Computed values

tetragonal Zr₂HfO₆ (No. 139), at 4.5 GPa; PET-OMat-S (machine-learned potential); volume 10.9 Å³ per atom
InScN2 (P-4m2), -1% biaxial strain in the (001) plane; DFT (PBEsol); volume 14.8 Å³ per atom
Ge2Si3 (R3m), +2.4% biaxial strain in the (0001) plane; Tersoff (force field); volume 21.8 Å³ per atom
tetragonal AgLiO (No. 123), at 2.5 GPa; DFT (PBEsol); volume 11.4 Å³ per atom
In4P2NSb (R3m); PET-OMat-S (machine-learned potential); volume 25.8 Å³ per atom
monoclinic ordered In₀.₅Ga₁.₅O₃ (No. 8); PET-OMat-S (machine-learned potential); volume 11.8 Å³ per atom
orthorhombic ordered Ge₀.₂₅Si₀.₇₅ (No. 31), under biaxial strain of +1.5% in the (001) plane; DFT (PBEsol); volume 21.0 Å³ per atom
monoclinic ordered W₀.₄Mo₀.₆ (No. 12), uniaxial [001] strain of +2%; r2SCAN meta-GGA; volume 15.9 Å³ per atom
HfTi3O8 (Cm); DFT (PBEsol); volume 12.5 Å³ per atom
monoclinic Pd₃Ni₅ (No. 6); MEAM (force field); volume 12.7 Å³ per atom
simple cubic elemental bismuth (No. 221); DFT (PBEsol); volume 33.3 Å³ per atom [experiment: Bi (R-3m): volume 35.39 Å³/atom (diffraction)]
Fe3Ni5 (Pmm2), +1% biaxial strain in the (001) plane; DFT (PBE); volume 11.4 Å³ per atom
orthorhombic TaW₂Mo₂ (No. 42); EAM (force field); volume 16.1 Å³ per atom
Co3Au (Pm-3m); PET-OMat-S (machine-learned potential); volume 12.7 Å³ per atom
LuBa2Cu3O6 (P4/mmm), +0.8% uniaxial strain along [001]; PW91; volume 15.2 Å³ per atom [experiment: unstrained LuBa2Cu3O6 (P4/mmm): volume 14.55 Å³/atom (diffraction)]
monoclinic LaAg₂AlO₄ (No. 12), at 10 GPa; DFT (PBEsol); volume 13.5 Å³ per atom